We ran PBE+D3 on ordered ZnS0.5Se0.5 (P3m1, #156) and found that its electron band mass is 0.13 m₀. When Zr3Ge3N8 (C2) is calculated with LDA (remark: doubtful: it includes the strain energy of another functional's geometry), the enthalpy of formation is -1.0 eV atom⁻¹. We ran PET-OMAD-S (machine-learned potential) on ScTaO4 (P2/c) (at 10 GPa) and found that its ΔH relative to P-4m2 is -42.90 meV/atom. We ran PBE on Li4SrSe2Br2 (P4/mmm, #123) (-0.75% [110] uniaxial strain) and found that its cell volume per atom is 26 Å^3/atom. We ran r2SCAN on bcc Mo and found that its compression modulus is 274 GPa. In the lab, it shows a bulk modulus of 272.5 GPa (300 K). We ran MACE-MPA-0 (machine-learned potential) on Sn2GeTe3 (P-3m1, #164) (ε_biax = +1% in the (0001) plane) and found that its cell volume per atom is 31 Å^3/atom. We ran PBE on KLaTi2O6 (Amm2) and found that its a is 7.861 Å, its b is 5.586 Å, its cell length c is 5.605 Å, its theoretical density is 4.989 g/cm³, its nearest-neighbor distance averaged over all atoms is 2.067 Å and its shortest center-to-vertex distance in the Ti coordination polyhedron is 1.895 Å. When cubic perovskite SrTiO3 is calculated with MACE-MPA-0 (machine-learned potential), the polycrystalline shear modulus in the Voigt-Reuss-Hill approximation is 108.2 GPa, the Young's modulus (Voigt–Reuss–Hill average) is 269.0 GPa, the second-order elastic constant C11 is 313.9 GPa, the second-order elastic constant C12 is 103.9 GPa, the second-order elastic constant C44 is 110.5 GPa and the Hill-averaged Poisson ratio is 0.242. Measurements on it find a shear modulus of 116.78 GPa (perovskite, cubic, 298 K, Hill average of single-crystal constants, ultrasonic pulse), a Young's modulus of 267 GPa, a C11 of 316 GPa (cubic, single crystal, 298 K, adiabatic), a C12 of 100.64 GPa (cubic, single crystal, 298 K), a C44 of 125 GPa (cubic perovskite, resonant ultrasound spectroscopy) and a Poisson's ratio of 0.23. When hcp Cu (P63/mmc) (+3% biaxial strain in the (11-20) plane, other dimensions held) is calculated with PBEsol, the nearest-neighbor distance averaged over all atoms is 2.507 Å, the shortest center-to-vertex distance in the Cu coordination polyhedron is 2.507 Å and the maximum first-shell bond length around copper is 2.592 Å. We ran PBEsol on In2GaAsSb2 (P3m1, #156) (remark: without LO-TO splitting) and found that its highest Γ-point phonon frequency is 211 cm^-1. We ran r2SCAN on Zr2PtAg (P4/mmm, #123) (remark: doubtful: it includes the strain energy of another functional's geometry) and found that its enthalpy of formation is -0.5 eV atom⁻¹. When In2Ga3AlAs6 (P3m1) is calculated with PBEsol (remark: doubtful), the polycrystalline shear modulus in the Voigt-Reuss-Hill approximation is 28.68 GPa, the Young's modulus (Voigt–Reuss–Hill average) is 74.80 GPa, the second-order elastic constant C11 is 101.2 GPa, the second-order elastic constant C12 is 53.76 GPa, the second-order elastic constant C13 is 33.82 GPa and the second-order elastic constant C33 is 127.5 GPa. When ReMoO6 (Pmm2, #25) (-1.5% [010] uniaxial strain) is calculated with MACE-MPA-0 (machine-learned potential), the cell volume per atom is 14 Å^3/atom. We ran PBEsol on wurtzite ZnO (ε_biax = -0.8% in the (0001) plane) and found that its relative change in the (0001) interplanar spacing is 0.801 %. We ran PBEsol on SrBiSbO6 (P312, #149) (under 10 GPa) and found that its wavenumber of the lowest-lying optical phonon at the Brillouin zone centre (negative if imaginary) is 87.39 cm^-1, its direction-averaged optical dielectric constant is 4.072, its directionally averaged long-wavelength refractive index is 2.018 and its linear birefringence (e-ray index minus o-ray index) is -0.238. When CrSi2 (P6422) (-2.4% uniaxial strain along [0001]) is calculated with LDA, the cell volume per atom is 11 Å^3/atom. Experiment gives unstrained CrSi2 (P6422) a volume of 12.02 Å³/atom (diffraction).